Computed values

compound	symmetry	case	observed	functional	remark	result
ScAlInN<sub>3</sub>	Cc, #9	-	-	r2SCAN+rVV10	-	calculated band gap 2.5 eV
C14 ScOs<sub>2</sub>	-	-	-	DFT (PBEsol)	-	density of states within about 0.4 eV of the Fermi level 0.895 states/eV per atom
zinc-blende gallium antimonide	-	(110) face, 8.8 Å slab	-	DFT (PBE)	-	mean distance to the nearest neighbour 2.677 Å; distance between the film's outermost nuclei 7.158 Å; shortest distance between two atoms 2.664 Å
indium monosulfide (InS)	C2/m, #12	-	InS (Pnnm): volume = 23.29 Å³/atom (diffraction)	PBEsol+D3	-	volume 22 Å³ per atom
Cd3SeS2	Cmc21	(110) surface, 6.3 Å film	-	DFT-LDA	-	electron affinity 4.3 eV
cuprite-type argentous oxide	-	(111) face, 10.9 Å slab	-	HSEsol	-	electron affinity 4.3 eV
InBiSc<sub>2</sub>Te<sub>6</sub>	Pm, #6	-	-	PBE+D3(BJ)	-	highest zone-centre vibration of the computed cell 232.6 cm⁻¹; energy of mixing from BiScTe3 and InScTe3 in the R3m structure -0.925 meV/atom
Li<sub>4</sub>AgCuBi<sub>2</sub>	R3m, #160	neutral Ag-on-Cu antisite (Ag<sub>Cu</sub>), 32-atom simulation cell	-	vdW-DF2	doubtful	density of states within about 0.4 eV of the Fermi level 0.091 states/eV per atom
hexagonal GaVC2	P63mc	(10-10) surface plane, 8.6 Å film	-	DFT (PBE)	-	ionization energy 3.8 eV
CoNi<sub>3</sub>H<sub>4</sub>	Pm-3m, #221	-	-	r2SCAN meta-GGA	doubtful: it includes the strain energy of another functional's geometry	energy of mixing from NiH and CoH in the Fm-3m structure 35.57 meV/atom
zinc-blende Sn<sub>0.5</sub>Si<sub>0.5</sub>	-	-	-	DFT (PBE)	-	shear modulus (Hill average) 37.38 GPa; Young's modulus (Hill average) 91.57 GPa; energy of mixing from Si and Sn in the Fd-3m structure 150.5 meV/atom; Poisson's ratio (Hill average) 0.225; longitudinal speed of sound in a polycrystal 4.913 km/s; transverse speed of sound in a polycrystal 2.928 km/s
ScIn3O6	R3	-	-	r2SCAN0	-	calculated band gap 4.8 eV
SiGe3N4O2	P1	-	-	DFT (PBEsol)	-	lattice constant a 5.072 Å; lattice constant b 5.448 Å; lattice constant c 5.452 Å
Fe<sub>2</sub>Ni<sub>3</sub>	C2/m, #12	(100) face, 3.6 Å slab	-	DFT-LDA	-	work function 4.6 eV
AlTaTe4	P2/m	sheet, 1 layer	-	PBE+D3(BJ)	-	mean distance to the nearest neighbour 2.768 Å; height between the outermost atoms 3.520 Å; lattice constant a 3.644 Å; lattice constant b 6.845 Å
LaRu<sub>2</sub>As<sub>2</sub>	I4/mmm, #139	neutral La-on-Ru antisite (La<sub>Ru</sub>), 25-atom simulation cell	-	r2SCAN meta-GGA	-	density of states within about 0.4 eV of the Fermi level 0.470 states/eV per atom
spinel cadmium thioaluminate	-	-	CdAl2S4 (defect chalcopyrite, I-4): bulk modulus = 44.6 GPa (second-order Birch-Murnaghan fit, high-pressure X-ray diffraction)	DFT (PBE)	-	bulk modulus 80 GPa
HfSeTe	P2/m	sheet, 1 layer	-	PBE+D3(BJ)	-	formation energy -0.9 eV per atom
ordered Sn<sub>0.25</sub>Ge<sub>0.625</sub>Si<sub>0.125</sub>	P3m1, #156	biaxially strained by -2.4% in the (0001) plane	-	DFT (PBEsol)	-	lattice constant a 4.042 Å; lattice constant c 13.79 Å
face-centered cubic potassium metal	-	-	-	DFT (PBE)	-	density of states within about 0.4 eV of the Fermi level 0.806 states/eV per atom
ordered Ge<sub>0.25</sub>Si<sub>0.75</sub>	P3m1, #156	-	-	TPSS	-	calculated widest gap near the Fermi level 0.421 eV; calculated gap between filled and empty levels 0.421 eV
Ge<sub>2</sub>BiSbTe<sub>5</sub>	Cm, #8	-	-	DFT (PBE)	doubtful: the gap is so narrow that the bands may be crossed or inverted	calculated band gap 0.1 eV
Rb<sub>3</sub>TaO<sub>8</sub>	I-42m, #121	F incorporated on the O sublattice (F<sub>O</sub>) (site 1 of 2), substituted fraction x = 1/16	-	DFT (PBE)	doubtful: it includes the strain energy of another functional's geometry	substitution energy -2.5 eV
HfZr<sub>2</sub>CN<sub>2</sub>	P3m1, #156	neutral N vacancy (V<sub>N</sub>) (next to 6 Zr), 24-atom simulation cell	-	r2SCAN meta-GGA	-	mean outward shift of the defect site's first shell of neighbours 0.048 Å; largest shift of a host atom 0.048 Å